Ge₅Si₉ in R3m, -1.5% isotropic strain within the (0001) plane / GFN1-xTB (tight binding) (remark: doubtful: the gap is so narrow that the bands may be crossed or inverted) / calculated minimum direct energy gap: 0.834 eV
MoSeTe in P3m1 / PBE+D3(BJ) (remark: doubtful: the gap is so narrow that the bands may be crossed or inverted) / calculated minimum direct energy gap: 0.640 eV
PbO, sheet / HSE06 / calculated minimum direct energy gap: 3.476 eV
SnSi15 in Amm2 / PBEsol / calculated minimum direct energy gap: 0.281 eV
wurtzite aluminum nitride / GW (G0W0@PBE) / calculated minimum direct energy gap: 5.776 eV; vs expt.: band gap 5.9 eV
GeSSe, sheet, +2% biaxial strain in its plane / PW91 / calculated minimum direct energy gap: 0.700 eV
Pb₂SnTiO₆ in P4/mmm / HSE06 / calculated minimum direct energy gap: 3.043 eV
K₃LiO₂ in Pn-3m / HSE06 / calculated minimum direct energy gap: 2.957 eV
Mo4SSe7 in P3m1, -2% biaxial strain in the (0001) plane / r²SCAN+D3(BJ) / calculated minimum direct energy gap: 1.235 eV
Sc₃AlN₄ in R-3m, +2% [11-20] uniaxial strain, lateral dimensions fixed / PBEsol (remark: doubtful: the gap is so narrow that the bands may be crossed or inverted) / calculated minimum direct energy gap: 1.412 eV
In2SeS in P-6m2 / LDA / calculated minimum direct energy gap: 0.201 eV
HfSe2, sheet / HSE06 / calculated minimum direct energy gap: 2.297 eV
AuCuI₂ in R3m, P = 1.5 GPa / PW91 / calculated minimum direct energy gap: 0.306 eV
InGaN₂ in P-4m2, under uniaxial strain of +1% in the [100] direction / GLLB-SC / calculated minimum direct energy gap: 0.809 eV; vs expt.: In0.5Ga0.5N (alloy, wurtzite, P63mc): band gap 1.75 eV (film, 295 K, optical absorption)
scandium aluminate (ScAlO₃) in R32, P = 4 GPa / LDA / calculated minimum direct energy gap: 4.459 eV
Y₂Ga₂AlInN₆ in P1, +1.6% isotropic strain within the (001) plane / PBE / calculated minimum direct energy gap: 2.073 eV
rock-salt sodium hydride, +1% isotropic strain within the (001) plane / HSE06@PBE / calculated minimum direct energy gap: 5.771 eV
In₃P₂As in P3m1, +2% equibiaxial strain in (0001), other strain components zero / WC (remark: doubtful: the gap is so narrow that the bands may be crossed or inverted) / calculated minimum direct energy gap: 0.077 eV
InGaSe₂ in R3m / HSE06@PBE / calculated minimum direct energy gap: 0.963 eV
InAlSb₂ in P-4m2 / PBEsol0 / calculated minimum direct energy gap: 1.518 eV
1T-tin diselenide, +2.4% isotropic strain within the (0001) plane / PBE0 (remark: doubtful: the step to a band edge, which was taken from another method's bands, may not hold here) / calculated minimum direct energy gap: 1.452 eV; vs expt.: unstrained SnSe2 (CdI2 type, P-3m1): smallest direct gap 1.97 eV (single crystal, 77 K, allowed direct transitions, optical absorption edge)
SrSc₂TiO₆ in P4/mmm / HSE06 / calculated minimum direct energy gap: 1.169 eV
Al2PAs in R3m, +3% biaxial strain in the (0001) plane / PBEsol / calculated minimum direct energy gap: 1.583 eV
HfZrO4 in Pc, +2% biaxial strain in the (100) plane / GW (G0W0@PBE) / calculated minimum direct energy gap: 5.474 eV